Calculated properties

Calculations on the InGaPAs(11-20) surface in R3m (film 8.1 angstroms in thickness) with PET-OMat-S (machine-learned potential) yield a γ_surf of 0.4 J/m^2.
When WTe2 (Pmn21) is measured, the work function is 4.9 eV ((001) face, laser ARPES). With r2SCAN+rVV10, we obtain for an atomically thin sheet of Td-WTe2 (3-layer stack) a work function φ of 4.6 eV.
With PBE, we obtain for the v_{Sc}⁰ defect in LaSc2S4I in P4/mmm (32 atoms/cell) (remark: doubtful) a total spin magnetic moment of the cell of 0.002 μB and a maximum site-projected spin moment of 0.000 μB.
Calculations on the ordered Sn0.5Si0.5O2(010) surface in Cmmm (film 9.7 angstroms in thickness) with LAK (remark: doubtful: it includes the strain energy of another functional's geometry) yield a γ_surf of 1.6 J/m^2.
Calculations on the ordered Sn0.5Ge0.5O2(110) surface in I4_1md (film 9.4 angstroms in thickness) with HSE06@PBE yield an ionisation energy of 9.3 eV.
Calculations on the ordered Hf0.5Zr0.5N(11-20) surface in P-6m2 (film 6.3 angstroms in thickness) with PBEsol yield a mean density of states in a window of roughly ±0.2 eV centred on EF of 0.586 states/eV per atom.
With r²SCAN, we obtain for LaRu2As2 in I4/mmm a volume of 19 Å3/atom.
Calculations on the In2AlAs3(11-20) surface in P3m1 (film 8.4 angstroms in thickness) with PBEsol yield an electron affinity χ of 4.0 eV.
Calculations on a sheet of Sn2PtS3Se3 in Cm (1 layer) with r2SCAN+rVV10 yield a cleaving energy of 0.3 J/m^2.
With PBE, we obtain for the S_{I} defect in B2 RbI (1/16 substitution) a substitution energy E_sub of 2.8 eV.
With PBEsol, we obtain for MgPbZr2S6 in Pm a length of lattice vector a of 4.325 Å, a lattice constant b of 9.962 Å and a unit cell dimension c of 6.294 Å.
Experimentally, Cu (Fm-3m) has a mean surface energy of 1.65 J/m² (solid-vapour). With PBE, we obtain for the Cu(111) surface (film 6.2 angstroms in thickness) (remark: doubtful: it includes the strain energy of another functional's geometry) a γ_surf of 1.3 J/m^2.
Calculations on the alpha-Ca(110) surface (film 7.8 angstroms in thickness) with PBE+D3(BJ) yield a γ_surf of 0.7 J/m^2.
Experimentally, undoped HfO2 (monoclinic, P21/c) has a band gap of 5.8 eV. Calculations on a neutral O vacancy (4-fold site) in monoclinic HfO2 in P21/c (24-atom cell) with WC yield a calculated largest gap near EF of 2.199 eV and a calculated electronic gap between occupied and empty levels of 1.294 eV.
With PET-OMat-S (machine-learned potential), we obtain for the (001) surface of B20 MnSi in P213 (9.0 Å film) a γ_surf of 2.1 J/m^2.
With PBE, we obtain for the B4N2PAs(11-20) surface in P3m1 (film 7.4 angstroms in thickness) (remark: doubtful: the cells may differ in a second way, such as a distortion that only some of them made, so their differences needn't come from the stated change) an ionisation energy of 4.5 eV.
Calculations on the β-MoGe2(001) surface in I4/mmm (film 16.4 angstroms in thickness) with PBEsol yield an average nearest-neighbour interatomic distance of 2.659 Å, a separation of the film's two opposite outermost atomic planes of 14.94 Å and a shortest interatomic contact of 2.638 Å.
With HSE06, we obtain for the In2GaAs3(100) surface in Imm2 (film 8.4 angstroms in thickness) a calculated minimum direct band gap of 1.672 eV.
Calculations on Ti4NbN5 in Immm with PBE yield a volume of 10 Å3/atom.
With PET-OMat-S (machine-learned potential), we obtain for the HfZrCrN3(110) surface in I4mm (film 4.5 angstroms in thickness) a γ_surf of 1.0 J/m^2.
With HSE06, we obtain for the S_{Ag}⁰ defect in Na3AgS2 in Ibam (24 atoms/cell) a calculated largest gap near EF of 2.005 eV, a calculated electronic gap between occupied and empty levels of 1.014 eV, a total spin magnetic moment of the cell of 1 μB and a maximum site-projected spin moment of 0.311 μB.
Measurements on InP0.4As0.6 (alloy, F-43m) find a band gap of 0.79 eV (film, 77 K, photoluminescence). With HSE06, we obtain for ordered InP0.4As0.6 in Imm2 a calculated largest gap near EF of 0.444 eV and a calculated electronic gap between occupied and empty levels of 0.444 eV.
Calculations on the (010) surface of TaIrSi in Pnma (3.8 Å film) with PBE yield an average nearest-neighbour interatomic distance of 2.528 Å, a separation of the film's two opposite outermost atomic planes of 2.696 Å and a shortest interatomic contact of 2.520 Å.
With HSE06@PBE, we obtain for YOCl in P4/nmm a calculated minimum direct band gap of 6.437 eV.